Simulation summary

[r²SCAN+rVV10] Sn2P2S6 (space group P21/c): aa component of the lattice thermal conductivity tensor at 300 K (BTE with r2SCAN force constants) = 0.60 W/(m·K), κ_lat,b (300 K, BTE, r2SCAN) = 0.44 W/(m·K), c-axis lattice thermal conductivity at 300 K from the Boltzmann transport equation with r2SCAN = 0.52 W/(m·K), phonon mean free path at which the normalized cumulative κL reaches 0.5 (BTE with r2SCAN, T = 300 K) = 7.5 nm, Tr(κL)/3 of the isotopically pure material at 300 K (BTE, r2SCAN functional) = 0.50 W/(m·K), four-phonon (4ph) share of scattering among the phonons responsible for heat transport at 300 K from the Peierls–Boltzmann equation in r2SCAN = 24.4 %; vs measured: Sn2P2S6 (Pc): thermal conductivity 0.5 W/(m K) (single crystal, 298 K, component along Cartesian axis 1)
[r²SCANh] Cu2MgSiSe2S2 (space group C2): magnetization M = 0.0 μ_B/atom
[r²SCAN] Li2ZnGeO4 (space group Pc): aa component of the lattice thermal conductivity tensor at 300 K (BTE with r2SCAN force constants) = 15.19 W/(m·K), κ_lat,b (300 K, BTE, r2SCAN) = 12.98 W/(m·K), c-axis lattice thermal conductivity at 300 K from the Boltzmann transport equation with r2SCAN = 13.16 W/(m·K), phonon mean free path at which the normalized cumulative κL reaches 0.5 (BTE with r2SCAN, T = 300 K) = 111.1 nm, Tr(κL)/3 of the isotopically pure material at 300 K (BTE, r2SCAN functional) = 13.98 W/(m·K), four-phonon (4ph) share of scattering among the phonons responsible for heat transport at 300 K from the Peierls–Boltzmann equation in r2SCAN = 4.3 %
[r²SCAN] Pt6Si5 (space group P21/m): width of the hyperbolic energy window = 0.00 eV, C* value in CIELAB colour space = 0.0, lightness L* = 76, redness (a*) = 0.00, yellowness (b*) = 0.0, minimum plasma energy over polarizations = 1.73 eV
[phonons at Γ and the response to a field (r²SCAN+rVV10)] ZnInAsSe (space group R3m): static relative permittivity supplied to AMSET = 12.4, effective polar phonon energy = 27 meV
[Boltzmann equation in PET-MAD, on a structure that the potential relaxed and DFT didn't] MgZn4Te5 (space group I-4), temperature: 300: off-diagonal share of the lattice thermal conductivity at 300 K in an MLIP-based BTE calculation = 1.00 %, relative contribution of four-phonon processes to the scattering of heat-carrying modes at 300 K, from the Boltzmann transport equation with a machine-learned potential = 21.0 %, thermal-conductivity-weighted median phonon mean free path at 300 K from the BTE with a machine-learning interatomic potential = 653.5 nm, lattice contribution to the a-axis thermal conductivity at 300 K (MLFF + BTE) = 19.52 W/(m·K), κ_lat along the b axis at 300 K from the phonon Boltzmann equation with a machine-learned potential = 19.52 W/(m·K), c-axis lattice thermal conductivity at 300 K from the Boltzmann transport equation with a machine-learned potential = 18.78 W/(m·K)
[HSE] β-GaS: computed band gap Eg = 2.3 eV; vs measured: band gap 2.5 eV
[r²SCAN] orthorhombic CaZrO3: clamped-ion dielectric permittivity ε(∞) = 4.26, frequency of the lowest-lying optic mode at the zone centre = 91 cm⁻¹, highest Γ-point phonon frequency including LO–TO splitting = 770 cm⁻¹, mean polar phonon frequency = 138 cm⁻¹
[G0W0 from r²SCAN, before the exciton] MgZn7Se8 (space group F-43m): computed G0W0 band gap without excitonic effects = 2.81 eV
[GGA-PBEsol] Co3Pd4 (space group C2/m): computed band gap Eg = 0.0 eV
[r²SCAN] Sc4GaS3 (space group I4/mmm): calculated density = 3.87 g/cm³, energy relative to competing phases = 22 meV/atom, cohesive energy Ec = 5.22 eV per atom, N(EF) = 0.25 per eV per atom
[r²SCAN] MnIrCl6 (space group Fm-3m): magnetization M = 0.8 μ_B/atom
[r²SCAN] BaSrGdBiO6 (space group P-1): formation energy = -2.6 eV per atom
[r²SCAN] Ba2GaSn3 (space group Cm): formation energy = -0.7 eV per atom
[HSE] stannite-type Cu2HgGeS4: computed band gap Eg = 1.2 eV; vs measured: Cu2HgGeS4 (high-temperature orthorhombic, Pmn21): band gap 1.6 eV
[r²SCAN] LiTiIrAl (space group F-43m): formation energy = -0.8 eV per atom
[HSE] Sr3GaN3 (space group P63/m): mean atomic volume = 19 Å³ per atom; vs measured: volume 19.25 Å³/atom (235 K, diffraction)
[Boltzmann equation in PET-MAD, on a structure that the potential relaxed and DFT didn't] Ca2(O2)F2 (space group C2/m), temperature: 300: mean lattice thermal conductivity κL at 300 K (BTE, machine learning potential) = 8.47 W/(m·K), largest principal value of the lattice thermal conductivity tensor at 300 K (machine learning interatomic potential, phonon BTE) = 9.60 W/(m·K), κL along the lowest-κ direction at 300 K (MLIP, BTE) = 7.09 W/(m·K), anisotropy factor κ_lat(max)/κ_lat(min) at T = 300 K from the BTE with MLIP force constants = 1.35, isotopically pure mean κL at 300 K (MLIP, BTE) = 8.53 W/(m·K), MLIP-BTE average phonon linewidth normalized by frequency at 300 K = 2.17 %
[Boltzmann equation in r²SCAN] InSiO3 (space group P-31m): wave-like tunneling fraction of the lattice thermal conductivity at 300 K from the Boltzmann transport equation with r2SCAN = 1.00 %, lattice thermal conductivity anisotropy ratio κ_max/κ_min at 300 K (BTE, r2SCAN) = 1.09, lowest directional κL at 300 K (r2SCAN, phonon BTE) = 21.09 W/(m·K), average phonon broadening relative to mode frequency at 300 K from the BTE with the r2SCAN functional = 1.40 %, orientation-averaged phonon thermal conductivity at 300 K from r²SCAN Boltzmann transport calculations = 21.75 W/(m·K), r²SCAN κl,avg at T = 300 K and grain size d = 20 nm = 4 W/(m·K)
[HSE] Ga4GeSb2Te (space group I-4): computed band gap Eg = 1.0 eV
[HSE] MgGa2SnN4 (space group Pmn21), temperature: 300, grain: 20: largest eigenvalue of the κl tensor at 300 K (HSE06 + BTE) = 67.06 W/(m·K), average isotopically pure lattice thermal conductivity at 300 K (BTE, HSE06) = 67.64 W/(m·K), HSE06-BTE ratio of four-phonon to total scattering for heat-conducting modes at T = 300 K = 2.4 %, HSE06 BTE mean free path Λ50 at 50% thermal conductivity accumulation at 300 K = 446.2 nm, a-axis lattice thermal conductivity at 300 K (BTE, HSE06) = 59.73 W/(m·K), bb component of the lattice thermal conductivity tensor at 300 K (BTE with HSE06 force constants) = 59.86 W/(m·K)
[Boltzmann equation in the hybrid HSE06] Li2MnGeO4 (space group Pmn21) (remark: without scattering by spins): ratio of κL along the most conductive direction to that along the least conductive at 300 K (Boltzmann transport, HSE06) = 2.16, smallest principal value of the HSE06 BTE lattice thermal conductivity tensor at 300 K = 7.38 W/(m·K), κl,avg (HSE06, T = 300 K) = 11.3 W/(m·K)
[r²SCAN+rVV10] SrSCl (space group Cmce): magnetization M = 0.0 μ_B/atom
[AMSET without the carriers' screening of phonons (r²SCAN's bands fitted to HSE06's, with spin-orbit coupling)] Zn4Se3S (space group R3m): relative contribution of polar optical phonons to hole scattering in the pure crystal at 600 K = 96 %, p-type power factor anisotropy at 600 K (AMSET, best-axis peak over worst-axis value at the same doping) = 2.8, maximum p-type power factor along the best axis at 600 K from AMSET = 7.5 μW/(cm K²), p-type conductivity at p = 10¹⁹ cm⁻³ and 600 K (AMSET) = 19 S/cm, AMSET-calculated mobility at 600 K for a hole concentration of 10¹⁹ cm⁻³ = 12 cm² V⁻¹ s⁻¹
[r²SCAN] Ti4CN (space group P21/c), (11-1) surface: work function = 3.5 eV
[r²SCAN+rVV10] ZnIn2Se4 (space group I-4): magnetization M = 0.0 μ_B/atom
[strained cells' stresses (r²SCAN+rVV10)] ZrOTe (space group P4/nmm): longitudinal modulus used as AMSET input = 106 GPa
[a fit to the RPA's screening (on r²SCAN's bands)] SrZrTeO6 (space group P312): inverse screening length = 1.38 Å⁻¹
[r²SCAN] FeIn3 (space group P42/mnm), non-spin-polarized: formation energy = 0.1 eV per atom
[r²SCAN] AlTiN2 (space group P4/mmm): 1/α at 30.4 nm (TDDFT) = 13.2 nm, 1/α at 58.4 nm (TDDFT) = 6.4 nm, reflectivity at 30.4 nm (TDDFT) = 1.57 %, reflectivity at 58.4 nm (TDDFT) = 25.6 %
[r²SCAN, intrinsic part, bands filled at 300 K] TiMo3 (space group Immm): r2SCAN spin Hall conductivity with spin polarization parallel to the spin current = 87 ħ/e S/cm, σSH (r2SCAN) = -195 ħ/e S/cm
[r²SCAN+rVV10] Y4Te2SeS4 (space group C2/m): calculated density = 4.66 g/cm³, energy relative to competing phases = 11 meV/atom, cohesive energy Ec = 5.45 eV per atom